DFT results

| compound | space group | case | experiment | method | result |
|---|---|---|---|---|---|
| scandium sesquitelluride | R-3, no. 148 | - | Sc2Te3 (Fddd): volume = 29.41 Å³/atom (298 K, diffraction) | the learned potential PET-MAD, at its own relaxed structure and not DFT's | volume in a learned potential, at its own relaxed structure 30.59 Å³ per atom; formation energy in a learned potential, at its own relaxed structures -1.462 eV per atom; energy above rivals in a learned potential, at its own relaxed structures -51 meV per atom |
| iron gold silicide (FeAuSi2) | P4/mmm, no. 123 | - | - | DFT-r2SCAN | density 9.37 g/cm³; energy above competing phases 76 meV/atom; cohesive energy 4.49 eV/atom; states at Fermi level 0.25 per eV per atom |
| strontium iron silicide (SrFe2Si2) | I4/mmm, no. 139 | (105)-oriented surface, without spin polarization | - | DFT-PBEsol | surface energy 1.54 J/m² |
| aluminum rhodium titanium oxide (AlRhTiO5) | P2/c, no. 13 | without spin polarization | - | r²SCAN+U | density 5.43 g/cm³ |
| manganese osmium oxide (MnOs2O6) | Pbcn, no. 60 | - | - | r²SCAN+U | bulk modulus 157 GPa |
| Mg6Ni18Ge8Si7 | Pm-3 | no spin | - | DFT-r2SCAN | density 6.64 g/cm³; cohesive energy 4.40 eV/atom; states at Fermi level 0.399 per eV per atom |
| Be2AlNbN4 | I-42m | - | - | r²SCAN+rVV10 | density 4.10 g/cm³; energy above competing phases 101 meV/atom; cohesive energy 5.91 eV/atom |
| Ca2Ga(CN2)2N | P21/m | - | - | DFT-r2SCAN | volume 13.9 Å³ per atom |
| cadmium gallium oxide spinel | - | - | - | r²SCANh | net magnetic moment 0.00 μB per atom |
| copper nickel fluoride (Cu2NiF8) | P2/c, no. 13 | - | - | r²SCAN+U | formation energy -1.83 eV per atom |
| Fe7Te2I10 | C2/m | - | - | r²SCAN+U+rVV10 | bulk modulus 18 GPa |
| CuP3Se2S6 | P2_12_12, no. 18 | - | - | DFT-r2SCAN | bulk modulus 21 GPa |
| GeRuSiO6 | P2_1/c, no. 14 | - | - | DFT-r2SCAN | largest atomic moment 1.06 μB; magnetisation 0.00 T; lead of parallel spins over the best other order -9 meV per magnetic atom |
| bismuth platinum aluminum selenide (BiPtAlSe4) | I4/mcm, no. 140 | - | - | r²SCAN+rVV10 | net magnetic moment 0.00 μB per atom |
| magnesium chromium carbide (MgCrC) | Pbcm, no. 57 | - | - | DFT-r2SCAN | bulk modulus 129 GPa |
| dicesium telluride | Fm-3m, no. 225 | (110)-oriented surface | - | r²SCAN+rVV10 | surface energy 0.21 J/m² |
| SrMg4O5 | R-3m | - | - | DFT-r2SCAN | net magnetic moment 0.00 μB per atom |
| neodymium iron telluride (NdFeTe3) | P4/nmm, no. 129 | - | - | HSE06+D3 | volume 27.4 Å³ per atom |
| manganese ruthenium gallium antimonide (Mn3RuGaSb5) | P3m1, no. 156 | - | - | r²SCAN+rVV10 | formation energy -0.21 eV per atom |
| titanium iridium oxide (TiIr2O6) | C2/m, no. 12 | - | - | DFT-r2SCAN | largest atomic moment 0.39 μB; magnetisation 0.00 T; size of the spin polarisation at Fermi level 0.00 %; lead of parallel spins over the best other order -8 meV per magnetic atom |
| indium tungsten oxide (In3WO6) | R-3, no. 148 | double counting: following, kelvin: 600 | - | r²SCAN+DMFT at 600 K, paramagnetic | paramagnet's gap by DMFT 0.0 eV; largest instantaneous local moment along one axis by DMFT 2.74 μB |
| lead rhenium oxide (PbReO3) | Imma, no. 74 | - | - | DFT-r2SCAN | net magnetic moment 0.00 μB per atom |
| Rh2TeO6 | P-31m | - | - | r²SCAN+rVV10 | volume 11.8 Å³ per atom |
| CoPd14Tl5BH4 | P4/m | - | - | DFT-r2SCAN | density 12.46 g/cm³; energy above competing phases 53 meV/atom; cohesive energy 3.75 eV/atom; states at Fermi level 0.18 per eV per atom |